Simulation summary

formula & space group & case & method & remark & formation energy [eV/atom] & observed \\
\hline
Sn2CGe & #115 & - & PBEsol & - & 0.6 & - \\
MnSi & Pm-3m & - & optB88-vdW & doubtful: it includes the strain energy of another functional's geometry & -0.2 & MnSi (P213): formation enthalpy -58.62 kJ/mol \\
Zr2Ta3C2N3 & I4mm & - & r²SCAN & doubtful: it includes the strain energy of another functional's geometry & -1.2 & - \\
MoNiGe4 & #166 & - & PBEsol & - & 0.0 & - \\
Ge2CTe6 & #21 & - & PBE & - & 0.5 & - \\
RbGeBrI2 & Cm & - & MACE-MPA-0 (machine-learned potential) & - & -1.0 & - \\
AlB3N4 & #44 & - & LDA & - & -1.3 & - \\
Fe3AsO4F3 & R3 & - & PBE+U & - & -2.0 & - \\
ordered In0.25Ga0.75Se & #156 & - & PET-MAD-S 1.6+D3(BJ) (machine-learned potential) & - & -0.7 & - \\
ordered HfGa0.5Al0.5 & #65 & - & PET-OMAD-S (machine-learned potential) & - & -0.4 & - \\
InAlSe3 & #155 & - & MACE-MPA-0+D3(BJ) (machine-learned potential) & - & -0.6 & - \\
SrCa2MgSn2 & #31 & - & vdW-DF-cx & doubtful: it includes the strain energy of another functional's geometry & -0.6 & - \\
Ta3Mo3Ga2C4 & P3m1 & - & PBE & doubtful: it includes the strain energy of another functional's geometry & -0.4 & - \\
MnFePtAl & #216 & - & RPBE & doubtful: it includes the strain energy of another functional's geometry & -0.4 & - \\
Pb4CrBi3O13 & #160 & - & PBE+U & - & -1.5 & - \\
HfSiO4 (hafnium silicate) & #26 & - & r²SCAN & doubtful: it includes the strain energy of another functional's geometry & -3.3 & HfSiO4 (I41/amd): formation enthalpy -2050 kJ/mol (powder, 298 K, drop solution calorimetry) \\
ordered Cd0.5Zn0.5Se0.5Te0.5 & #160 & - & PET-OMat-S (machine-learned potential) & - & -0.6 & - \\
ZrWN & #156 & - & SevenNet-0 (machine-learned potential) & - & -0.7 & - \\
Ba3Ni4Sn8 & C2/m & - & PBE & - & -0.4 & - \\
Li6MgO4 & P63mc & - & PBEsol & doubtful: it includes the strain energy of another functional's geometry & -1.9 & - \\
HfMoN2 & P-6m2 & - & r²SCAN & - & -1.0 & - \\
ordered Ga0.5Al0.5As & #1 & P1 order & PBEsol & doubtful: it relaxed to a cell whose proportions differ from the given one's by over 8% & -0.4 & - \\
AlB5P6 & #189 & - & PBE+D3(BJ) & - & 0.1 & - \\
InAlTe3 & P63/mmc & - & PET-OMat-S (machine-learned potential) & - & -0.2 & - \\
Ba2CaSn3O9 & #65 & - & r²SCAN & doubtful: it includes the strain energy of another functional's geometry & -2.4 & - \\
Pt2SiO4 & Fd-3m & - & PBEsol & - & -0.7 & - \\
Heusler LiAg2Sn & Fm-3m & - & RPBE & - & -0.2 & - \\
W2TiSi3 & Cm & - & PBEsol & - & -0.4 & - \\
CoFeF5 & P21/c & - & PBE+U & - & -2.5 & - \\
TaNb2C3 & #71 & - & MACE-MPA-0 (machine-learned potential) & - & -0.6 & - \\
CsCl-type cesium bromide & #221 & - & PBEsol & - & -1.9 & formation enthalpy -405.8 kJ/mol, or -2.103 eV/atom (298.15 K, evaluated thermochemical data) \\
LiFeMn2O6 & R3 & - & r²SCAN & doubtful: it includes the strain energy of another functional's geometry & -2.0 & - \\